First-principles data

ordered GeSe0.75S0.25 (Pmn21) by DFT-HSE06 => magnetization M 0.00 μ_B/atom
Cu2ZnSiSeS3 (Cm), temperature: 300, mass of: Zn, mass: 200.6 by Boltzmann equation in r²SCAN, with Zn's mass set to 200.6 => directionally averaged κL at 300 K from the r2SCAN phonon BTE with one element's mass altered 5.67 W/mK, lattice thermal conductivity along the most conductive direction at 300 K (BTE, r2SCAN, atomic mass of one element changed) 6.30 W/mK, lattice thermal conductivity along the least conductive direction at 300 K (BTE, r2SCAN, one element's atomic mass modified) 4.84 W/mK, lattice thermal conductivity anisotropy κ_max/κ_min at 300 K with one element's mass changed (BTE, r2SCAN) 1.30, mean phonon thermal conductivity of the isotopically pure crystal at 300 K from the Boltzmann transport equation in r2SCAN, with the mass of one element altered 5.91 W/mK, average phonon linewidth-to-frequency ratio at 300 K from the r2SCAN Boltzmann transport equation with the mass of one element modified 2.38 %
marcasite-type FeP2 (Pnnm) by BSE on r²SCAN => P K-edge linear dichroism 0.38 Mb, Bethe-Salpeter exciton binding energy Eb of the first P 1s absorption peak -1.7 eV
Zr2TaC3 (I4/mmm) by DFT-r2SCAN => magnetization M 0.00 μ_B/atom
ThSbSe (P4/nmm) by r²SCAN+rVV10 => modulus of rigidity 41 GPa, Young modulus 107 GPa
MnVO4 (Cmcm) by r²SCAN+U+rVV10 => density 4.05 g/cc, formation energy ΔEcp relative to the most competing phases 41 meV/atom
AlNbO4 (P2/c), temperature: 300, grain: 20 by DFT-HSE06 => κL along the highest-κL direction (BTE, HSE06, 300 K) 13.02 W/mK, average isotopically pure lattice thermal conductivity at 300 K (BTE, HSE06) 10.24 W/mK, HSE06-BTE ratio of four-phonon to total scattering for heat-conducting modes at T = 300 K 3.8 %, phonon mean free path at 50% cumulative lattice thermal conductivity at 300 K (BTE, HSE06) 27.1 nm, κ_lat (a axis, 300 K, HSE06 BTE) 11.30 W/mK, b-axis lattice thermal conductivity at 300 K (HSE06, phonon BTE) 6.82 W/mK; vs expt.: AlNbO4 (C2/m): thermal conductivity 2 W/(m K) (polycrystal, 90.6% dense, 298 K, laser flash with DSC heat capacity)
Mn3Fe(114) (Immm) by DFT-r2SCAN => γ_surf 2.17 J m⁻²
Pt5Se4 (P21/c) by DFT-r2SCAN => K0 144 GPa
CaAl2Se4 (Cccm) by a fit to the RPA's screening (on r²SCAN's bands) => screening parameter μ 1.20 Å⁻¹
PtSiSb (Pbca) by HSE06+D3 => average volume per atom 18.4 Å3/atom; vs expt.: volume 18.99 Å³/atom (diffraction)
MgZrNi4 (F-43m) by DFT-r2SCAN => K0 167 GPa
GaAlO2 (R-3m) by Boltzmann equation in r²SCAN (remark: without scattering by electrons) => lattice thermal conductivity anisotropy ratio κ_max/κ_min at 300 K (BTE, r2SCAN) 2.02, minimum principal component of κph(300 K) from the BTE at the r²SCAN level 22.74 W/mK, average lattice thermal conductivity at 300 K from the Boltzmann transport equation with r2SCAN 38.14 W/mK
Ba2CaAs2 (Ibam) by r²SCAN+rVV10 => κph,a (300 K, r2SCAN BTE) 1.42 W/mK, b-axis κl at T = 300 K obtained by solving the BTE with the r²SCAN functional 1.11 W/mK, c-axis κ_lat at 300 K from first-principles Boltzmann transport (r²SCAN) 1.67 W/mK, phonon MFP at 50% of cumulative κL at 300 K from the Boltzmann transport equation with r2SCAN 8.7 nm, κL (avg., isotopically pure, 300 K, r2SCAN-BTE) 1.41 W/mK, proportion of heat-carrying phonon scattering due to four-phonon interactions in an r2SCAN BTE calculation at 300 K 10.5 %
CaIrIn4 (Pmma) by DFT-r2SCAN => enthalpy of formation -0.47 eV per atom
CaLaCrTiO6 (Pc) by derived from displacements and Berry phases for the dielectric response (r²SCAN) => lowest IR-active phonon frequency 92 cm⁻¹
Sc2O3 (R-3c) by Boltzmann equation in r²SCAN => relative coherence contribution to the lattice thermal conductivity at 300 K (BTE, r2SCAN) 3.11 %, lattice thermal conductivity anisotropy ratio κ_max/κ_min at 300 K (BTE, r2SCAN) 1.00, minimum principal component of κph(300 K) from the BTE at the r²SCAN level 15.53 W/mK, average phonon linewidth-to-frequency ratio at 300 K from the Boltzmann transport equation with r2SCAN 1.39 %, average lattice thermal conductivity at 300 K from the Boltzmann transport equation with r2SCAN 15.54 W/mK; vs expt.: Sc2O3 (Ia-3): thermal conductivity 16.5 W/(m K) (undoped)
MnSn(PO4)2 (P21/m) by r²SCAN+U => average volume per atom 12.4 Å3/atom
Nb4CrSi3 (I4/mcm) by G₀W₀@r²SCAN => τe at 2 eV (G₀W₀) 7.0 fs, G0W0 electron inelastic scattering length at 2 eV 1.1 nm, G0W0 electron inelastic scattering length at 5 eV 0.5 nm, G0W0 quasiparticle lifetime of holes 2 eV below the Fermi level 6.6 fs, hole IMFP at 2 eV (G0W0) 0.9 nm
LiMgNiZnGa2 (P3m1) by DFT-r2SCAN => density 5.49 g/cc, formation energy ΔEcp relative to the most competing phases 111 meV/atom, cohesive energy Ec 2.74 eV per atom, density of states at the Fermi level 0.31 per eV per atom
kesterite Cu2ZnSnS4 by Boltzmann equation in r²SCAN => lattice thermal conductivity anisotropy ratio κ_max/κ_min at 300 K (BTE, r2SCAN) 1.03, minimum principal component of κph(300 K) from the BTE at the r²SCAN level 9.29 W/mK, mode-averaged phonon linewidth normalized by frequency at 300 K with the r2SCAN meta-GGA 2.1 %, average lattice thermal conductivity at 300 K from the Boltzmann transport equation with r2SCAN 9.38 W/mK; vs expt.: thermal conductivity 4.72 W/(m K) (300 K)
CdMoTeO6 (P-421m) by DFT-r2SCAN => optical permittivity ε_opt 4.46
Ga4GeSb2Se (I-42m) by DFT-r2SCAN => optical permittivity ε_opt 14.80, min ω_opt(Γ) 62 cm⁻¹, wavenumber of the highest vibrational mode at the Brillouin zone center with TO–LO splitting 268 cm⁻¹, reciprocal effective permittivity for polarons (1/ε∞ − 1/ε0) 0.01106
KLuZnTe3 (Cmcm) by DFT-r2SCAN => magnetization M 0.00 μ_B/atom